DFT results

MACE-MPA-0 (machine-learned potential) run on monoclinic HgO3Zn2 (C2/m) finished: shear modulus (Hill average) = 31.46 GPa, Young's modulus (Hill average) = 87.02 GPa, Poisson's ratio (Hill average) = 0.383, longitudinal speed of sound in a polycrystal = 4.476 km/s, transverse speed of sound in a polycrystal = 1.948 km/s, elastic Debye temperature = 281.0 K
SOGGA run on triclinic CdGe2O5(100) surface (P-1), slab thickness = 9.7 Å finished: ionization potential = 6.7 eV
LDA run on hexagonal BiInNi3(11-20) surface (P-6m2), slab thickness = 6.4 Å finished: work function = 4.6 eV
PBEsol run on MoSi2-type AlAu2 (I4/mmm), lead substitutional on aluminum, 1 in every 9 substituted finished: substitution energy = 2.2 eV
r²SCAN+rVV10 run on triclinic Cu3Nb2O8 (P-1) (remark: not the ground state) finished: computed widest gap near the Fermi level = 1.101 eV, computed gap between filled and empty levels = 0.717 eV [measured: Cu3Nb2O8 (P-1): band gap 2.5 eV (film, 145 nm, 295 K, UV-vis absorption edge)]
r²SCAN run on triclinic ordered Cd0.5Mg0.25Zn0.25O (P1) finished: volume = 14 Å³ per atom
HISS run on cubic AuBaGa(001) surface (P213), slab thickness = 6.9 Å (remark: doubtful: it includes the strain energy of another functional's geometry) finished: surface energy = 0.7 J/m²
r²SCAN run on orthorhombic Cu2S3Sn (Cmc21) finished: formation energy = -0.4 eV per atom [measured: Cu2S3Sn (Cc): formation enthalpy -264 kJ/mol (from its formation enthalpy from sulphides)]